crystal; space group; system; functional; remark; result; observed
(11-20)-oriented ZnCdSeTe surface; P3m1, trigonal; 8.5 Å film; LAK; doubtful: it includes the strain energy of another functional's geometry; surface formation energy 0.1 J/m2; -
(100)-oriented praseodymium oxide chloride surface; P4/nmm, tetragonal; 3.9 Å film; DFT (LDA); -; surface formation energy 0.6 J/m2; -
WVSe2Te2; P-6m2; -; DFT-r2SCAN; -; "average DOS within approximately ±0.4 eV of the Fermi level 0.157 states/eV per atom; spin polarization near EF -18.41 %; maximum site-projected spin moment 1.199 Bohr magnetons"; -
(0001)-oriented hexagonal diamond elemental silicon surface; P6_3/mmc, hexagonal; 12.7 Å film, hydrogen-capped; SCAN; -; calculated minimum direct band gap 1.645 eV; bulk Si (phase not stated): smallest direct gap = 3.4 eV (4 K)
(11-20)-oriented WC-type tantalum(IV) carbide surface; -; 6.0 Å film; DFT-PBE; -; average DOS within approximately ±0.2 eV of the Fermi level 0.469 states/eV per atom; -
Al2InN3; Cmc2_1, orthorhombic; neutral antisite In on the Al sublattice (site 1 of 2), 24-atom cell; DFT-PBEsol; doubtful: it relaxed to a cell whose proportions differ from the given one's by over 8%; "calculated widest band gap in the vicinity of the Fermi level 1.432 eV; calculated HOMO-LUMO energy gap ΔEHL 1.432 eV"; -
(0001)-oriented β-trisilicon tetranitride surface; -; 7.3 Å film; revPBE; -; ionization potential (IP) 5.5 eV; -
Cs2O; R-3m; (11-20) surface, 4.3 Å film; PET-OMat-S+D3(BJ) (machine-learned potential); -; surface formation energy 0.2 J/m2; -
Sn3SSe5; Cm, monoclinic; -; HSE06@PBE; -; calculated bandgap 1.3 eV; Sn3SSe5 (alloy, P-3m1): optical gap = 1.41 eV (300 K, piezoreflectance)
ZnSnSe2; R3m, rhombohedral; isolated sheet, 2 layers; r²SCAN+D3(BJ); doubtful; ionization potential (IP) 6.5 eV; -
InBi2SbSe6; Cm, monoclinic; -; PBE+D3(BJ); -; "mass per unit volume 6.921 g/cm³; nearest-neighbor distance averaged over all atoms 2.793 Å; a 18.91 Å; unit-cell parameter b 4.075 Å; unit-cell edge length c 7.078 Å; conventional unit cell angle β 97.02 deg"; -
B2Te5; I4/m; Zn substituting for B, 6.25% Zn; PBEsol+U; -; calculated HOMO-LUMO energy gap ΔEHL 0.000 eV; -
ZnI2O6; P3, trigonal; isolated sheet, 2 layers; PBE+D3(BJ); doubtful; conduction band minimum below the vacuum level 2.1 eV; -
cesium silicofluoride; Fm-3m, cubic; Ge replacing Si, 1 in 4; DFT-PBE; -; substitution energy E_sub 3.6 eV; -
(001)-oriented orthorhombic nickel monogermanide surface; Pnma, orthorhombic; 11.5 Å film; DFT-PBE; doubtful: it includes the strain energy of another functional's geometry; surface formation energy 1.4 J/m2; -
W5Ge4Si6; P1; neutral Ge vacancy (site 2 of 4), 30-atom cell; DFT-PBE; -; average DOS within approximately ±0.4 eV of the Fermi level 0.318 states/eV per atom; -
strontium; -; thin (311)-oriented layer, about 8 Å thick, with Cs for the outermost Sr; DFT (LDA); -; WF 2.2 eV; -
iron mononitride; I-4m2, tetragonal; Se replacing N, under +2.4% of biaxial strain in the (001) plane, 12.5% Se; DFT-PBEsol; -; "average DOS within approximately ±0.4 eV of the Fermi level 0.780 states/eV per atom; spin polarization near EF -18.90 %; maximum site-projected spin moment 0.785 Bohr magnetons"; -
KLaTiO4; P4/nmm; (100) surface, 7.6 Å film; r²SCAN+rVV10; -; surface formation energy 1.1 J/m2; -
PbSnSe3; P3m1; sheet, 2 layers; rev-vdW-DF2; -; average DOS within approximately ±0.2 eV of the Fermi level 0.291 states/eV per atom; -
elemental gallium; -; thin (0001)-oriented layer, about 12 Å thick, with In for the outermost Ga; vdW-DF2; doubtful; average DOS within approximately ±0.2 eV of the Fermi level 0.569 states/eV per atom; -
ZnHgSTe; R3m, rhombohedral; neutral antisite Hg on the S sublattice, 28-atom cell; HSEsol; -; "calculated widest band gap in the vicinity of the Fermi level 1.013 eV; calculated HOMO-LUMO energy gap ΔEHL 0.051 eV"; -
BiSbTe3; R3m, rhombohedral; isolated sheet, 1 layer; PBE+D3(BJ); -; calculated bandgap 0.8 eV; -
(010)-oriented Ga3PAs2 surface; Imm2, orthorhombic; 6.0 Å film; DFT-r2SCAN; -; calculated minimum direct band gap 1.137 eV; -
diamond-cubic Ge; Fd-3m; (111) surface, 13.3 Å film, hydrogen-capped; DFT-PBEsol; -; conduction band minimum below the vacuum level 4.2 eV; -
TiSiO4; Cmmm; (100) surface, 15.7 Å film; DFT-r2SCAN; -; calculated minimum direct band gap 1.325 eV; -
(001)-oriented InYN2 surface; I4_1/amd, tetragonal; 9.3 Å film; DFT-PBE; doubtful: so small a gap may close between the k-points; calculated bandgap 0.0 eV; -
dinickel orthosilicate spinel; -; -; PET-OMat-S (machine-learned potential); -; maximum zone-centre phonon frequency ω_max of the modelled cell 806.0 cm^-1; -
HfTiO4; P-421m; -; HSEsol; -; calculated bandgap 3.8 eV; HfTiO4 (orthorhombic, Pbcn): optical gap = 3.42 eV (film, as deposited, indirect allowed transition, XPS Hf:Ti 0.48:0.52, optical absorption)
Cd3HgS4; P3m1; -; DFT-PBEsol; -; "a 4.140 Å; unit-cell edge length c 13.47 Å"; -
rutile SnO2; P42/mnm; (100) surface, 7.2 Å film; HSE06@PBE; -; calculated bandgap 2.9 eV; bulk SnO2 (P42/mnm): band gap = 3.6 eV (bulk)
Si5C; -; (11-20) film, about 7 Å thick ({110} on the underlying cubic axes); revPBE; -; calculated bandgap 0.0 eV; -